| Compound | Space group | observed | Theory | Result |
|---|---|---|---|---|
| I1 Na1 O3 | R3c | - | DFT-HSE06 | calculated least direct gap 3.83 eV |
| Nb1 Pd1 Si1 | Pnma | - | DFT-PBE | formation energy -0.7 eV/atom |
| Cl3 P1 | Pnma | - | r2SCAN+rVV10 | lattice energy 48.3 kJ/mol |
| Er1 Ru1 Sn1 | Imm2 | - | DFT-PBE | bulk modulus 113 GPa |
| tetragonal CaTiO$_{3}$ | - | CaTiO3 (Pnma): density 4 g/cm³ | DFT-r2SCAN | density 4.04 g/cm³; energy above competing phases 18 meV/atom; cohesive energy 6.48 eV/atom |
| Fe1 Mn2 Si1 | F-43m | - | DFT-r2SCAN | formation energy -0.2 eV/atom |
| C2 Mg2 Th1 | P-3m1 | - | DFT-r2SCAN | formation energy -0.1 eV/atom |
| Ba2 C6 Ni3 | P-3m1 | - | PET-OMat, harmonic (on a structure that the potential relaxed and DFT didn't) | lowest optical phonon at Γ (negative if imaginary) by a learned potential 39 cm⁻¹; highest phonon at Γ without the LO shift by a learned potential 1468 cm⁻¹; lowest phonon among the waves that double the cell (negative if imaginary) by a learned potential 17 cm⁻¹; most imaginary phonon (negative, or 0 if there is none) by a learned potential 0 cm⁻¹; top of the phonon spectrum by a learned potential 1468 cm⁻¹; mean phonon frequency by a learned potential 503 cm⁻¹ |
| Mg2 N2 Sr1 | P-3m1 | - | r2SCANh | calculated band gap 3.1 eV |
| Co1 Ir1 Lu2 O6 | P2$_{1}$/c | - | r2SCAN+U | bulk modulus 180 GPa |
| K2Tl2Al3F13 | P21/c | - | r2SCAN+rVV10 | shear modulus 24 GPa; Young's modulus 61 GPa |
| NaMgF3 | Pnma | formation enthalpy -1716 kJ/mol (298 K) | DFT-r2SCAN | formation energy -3.5 eV/atom |
| Cs2 Cu1 Se4 Ta1 | Fddd | - | r2SCAN+rVV10 | magnetic moment 0.0 μB/atom |
| As1 Ni1 Ru1 | P4/nmm | - | DFT-PBE | density 9.70 g/cm³; energy above competing phases 116 meV/atom; cohesive energy 4.93 eV/atom; states at Fermi level 1.36 per eV per atom |
| K1 O5 Ti1 V1 | P2$_{1}$/c | - | r2SCAN+rVV10 | shear modulus 28.8 GPa; Young's modulus 69.6 GPa |
| Ba1 I2 O1 Sr1 | Ima2 | - | DFT-r2SCAN | formation energy -2.4 eV/atom |
| YPd2Ge | Pnma | - | DFT-r2SCAN | formation energy -0.9 eV/atom |
| Ge3 La1 | R-3m | - | DFT-r2SCAN | volume 22 Å³/atom |
| Cr5 Ir2 Si1 | Pmm2 | - | DFT-PBE | magnetic moment 0.0 μB/atom |
| Hf2 Lu1 O8 Ta1 | Fmm2 | - | DFT-r2SCAN | magnetic moment 0.0 μB/atom |
| LaScNi2C4 | C2/m | - | DFT-r2SCAN | density 5.94 g/cm³; energy above competing phases 33 meV/atom; cohesive energy 6.30 eV/atom; states at Fermi level 0.42 per eV per atom |
| Cd1 P7 Rb1 | P-3 | - | DFT-r2SCAN | density 2.71 g/cm³; cohesive energy 3.09 eV/atom |
| BaAlF5 | Immm | BaAlF5 (α, orthorhombic, P212121): density 4.53 g/cm³ (powder) | DFT-r2SCAN | density 4.62 g/cm³; energy above competing phases 94 meV/atom; cohesive energy 5.41 eV/atom |
| Mn2F5 | C2/c | - | r2SCAN+U+rVV10 | largest atomic moment 4.10 μB; magnetisation 1.14 T; lead of parallel spins over the best other order 9 meV per magnetic atom |